Calculated properties

With r2SCAN, we obtain for AlN (F-43m) (-3% uniaxial strain along [110], other dimensions held) a static dielectric constant of 7.8. In experiments on AlN (F-43m), the static permittivity is 8.07 (film, from the ellipsometric dielectric function).

Calculations on Ti6ZnTe2 (P-62m) with PET-OMAD-S (machine-learned potential) yield a ΔEf of -0.43 eV per atom.

With r2SCAN+rVV10, we obtain for Nb5Fe (P4/mmm) (+1.6% (001) biaxial strain) a V/N of 17.1 Å³ per atom.

With HSE06, we obtain for LuScB2O6 (R-3) (+0.5% uniaxial strain along [0001]) a computed band gap Eg of 6.58 eV.

With HSE06+D3, we obtain for Mg2CdI6 (C2/m) (remark: without LO-TO splitting) a top zone-centre optical mode of 244 cm^-1.

With HSE06, we obtain for Y2PtNi (P4/mmm) a B0 of 98 GPa.

Calculations on YMoGa (P4/nmm) with PBEsol yield a near-Fermi-level density of states (DOS, window half-width ≈ 0.2 eV) of 0.704 states/eV per atom, a spin polarisation near the Fermi level of 20.30 % and a largest local spin magnetic moment μ_spin of 0.214 Bohr magnetons.

With r2SCAN+SOC, we obtain for Mo2RuRh3Si2 (I4mm) a ΔEf of -0.48 eV per atom.

Calculations on SrCdO2 (R-3m) with LDA yield a lowest zone-centre optic mode frequency (negative when imaginary) of 102.9 cm^-1.

With PBEsol, we obtain for CaSn2S3 (I4/mmm) a lowest zone-centre optic mode frequency (negative when imaginary) of 52.58 cm^-1.

With SCAN, we obtain for NaAlSe2 (C2) a mh* (harmonic average over directions) of 1.608 mₑ.

Calculations on Mo5Pt (Cmmm) (lattice fixed to that of V5Pt) with PET-OMat-S (machine-learned potential) yield a lowest zone-centre optic mode frequency (negative when imaginary) of -61.19 cm^-1.

Calculations on ordered Cd0.5Zn0.5Se0.25Te0.75 (P3m1) with Stillinger-Weber (force field) yield a lowest zone-centre optic mode frequency (negative when imaginary) of 38.14 cm^-1.

Calculations on L11 PtCu with optPBE-vdW yield a near-Fermi-level density of states (DOS, window half-width ≈ 0.2 eV) of 0.439 states/eV per atom, a Fermi-surface average of vF of 7.240 10⁵ m/s, an unscreened plasma energy averaged over polarisation directions of 6.794 eV, a Drude plasma frequency for light polarized in the basal plane of 7.600 eV, an unscreened plasma frequency along c of 4.790 eV and an orientationally averaged ρλ figure of merit of 8.500 10⁻¹⁶ Ω m².

With r2SCAN+rVV10, we obtain for GeSn2S2Se4 (P3m1) (remark: doubtful: two programs disagree under rVV10) a c-axis lattice parameter of 18.36 Å.

Calculations on TaV2C2 (R-3m) with PBEsol yield a C33 of 445.3 GPa, a C44 of 103.9 GPa, an unscreened plasma energy averaged over polarisation directions of 4.612 eV, a Drude plasma frequency for light polarized in the basal plane of 4.559 eV, an unscreened plasma frequency along c of 4.715 eV and an orientationally averaged ρλ figure of merit of 10.26 10⁻¹⁶ Ω m².